DFT results

PET-OMat-S (machine-learned potential) predicts that NiPd in R-3m (on the lattice of NiCu) (remark: without LO-TO splitting) has a highest zone-center phonon frequency of 369 cm⁻¹.
r²SCAN predicts that PbSi4C in Imm2, #44 (ε = -3.6% along [010], all other strain components zero) (remark: doubtful: the k-mesh, or the interpolation on it, may be too coarse; without LO-TO splitting) has a highest zone-center phonon frequency of 627 cm⁻¹.
PBEsol gives AgHg2InSe4 in I-42m, #121 ((001) biaxial strain, ε = -3%) (remark: without LO-TO splitting) a highest zone-center phonon frequency of 205 cm⁻¹.
PET-OMat-S (machine-learned potential) gives Ta4CoSi in I422 (-1.6% uniaxial strain along [110]) (remark: without LO-TO splitting) a highest zone-center phonon frequency of 420 cm⁻¹.
PBEsol predicts that Ti6N in P-31m (+1% biaxial strain in the (0001) plane) (remark: without LO-TO splitting) has a highest zone-center phonon frequency of 571 cm⁻¹.
PBEsol predicts that Ga5NP4 in R3m (remark: without LO-TO splitting) has a highest zone-center phonon frequency of 575 cm⁻¹.
PET-OMat-S (machine-learned potential) gives ordered Mg0.25Cd0.75Se in C2/m, #12 (remark: without LO-TO splitting) a highest zone-center phonon frequency of 207 cm⁻¹.
r²SCAN gives Sr2SF2 in P-3m1 (remark: without LO-TO splitting) a highest zone-center phonon frequency of 290 cm⁻¹.
PBEsol predicts that Rb2ScInBr6 in R3, #146 (lattice parameters set to K2ScInBr6 values) (remark: without LO-TO splitting) has a highest zone-center phonon frequency of 226 cm⁻¹.
PBEsol predicts that ordered Zr0.5Ti0.5O2 in C2, #5 ((001) biaxial strain, ε = +3%) (remark: without LO-TO splitting) has a highest zone-center phonon frequency of 625 cm⁻¹. As measured, unstrained Zr0.5Ti0.5O2 (zirconium titanate, Zr/Ti disordered, Pbcn) has a highest zone-centre phonon of 790 cm⁻¹ (powder, Raman spectroscopy).
r²SCAN gives ordered Ge0.25Si0.75 in I-42d, #122 (remark: without LO-TO splitting) a highest zone-center phonon frequency of 501 cm⁻¹. When Ge0.25Si0.75 (diamond-type random alloy, Fd-3m) is measured, the highest zone-centre phonon is 502 cm⁻¹ (film, 300 K, Raman scattering).
PBEsol gives Ir4Ga3Ge in P4/mmm, #123 (lattice parameters set to Co4Ga3Ge values) (remark: without LO-TO splitting) a highest zone-center phonon frequency of 336 cm⁻¹.